Computed values

With r2SCAN+rVV10, we obtain for the LiBi$_2$Cl$_7$(111) surface (space group P-1, no. 2) an E$_{surf}$ of 0.2 J/m2.
With r2SCAN, we obtain for YAlCO (space group R-3m, no. 166) a shear modulus of 113 GPa and an elastic modulus of 275 GPa.
Calculations on Mn6FeZnN2 (space group P4/mmm) with r2SCAN yield a shear modulus of 85 GPa and an elastic modulus of 208 GPa.
With HSE06, we obtain for ZnGa$_2$GeN$_4$ (space group I-42m, no. 121) a computed bandgap of 3.0 eV. Measurements on ZnGa2GeN4 (alloy, P63mc) find a band gap of 3.02 eV.